β-WB (Cmcm): theory against experiment

Density: calculated: r2SCAN meta-GGA 15.62 g/cm³; DFT (PBEsol) 15.75 g/cm³; DFT (PBE) 15.4 g/cm³; optB86b-vdW 15.52 g/cm³ | measured: 16 g/cm³ (β)
Superconducting temperature: calculated: anisotropic Eliashberg theory in PBEsol 5.8 K; r2SCAN meta-GGA 5.7 K; isotropic Eliashberg theory in r2SCAN 5.7 K; r2SCAN, by Allen and Dynes formula 6.6 K; isotropic Eliashberg theory in PBEsol 5.4 K; PBEsol+SOC, by Allen and Dynes formula 6.9 K; PBEsol+SOC, by McMillan's formula 6.7 K; PBEsol+SOC 5.9 K; anisotropic Eliashberg theory in r2SCAN 6 K; r2SCAN, by McMillan's formula 6.4 K; Eliashberg theory (on r2SCAN's linear response, with PBEsol's spin-orbit correction), by isotropic Eliashberg theory 6.3 K | measured: 2.8 K (by magnetic measurements)
Melting point: calculated: r2SCAN meta-GGA 2697 K | measured: 2800 °C, or 3073 K (β, congruent, approximate); 2665 °C, or 2938 K (β, orthorhombic); 2928 K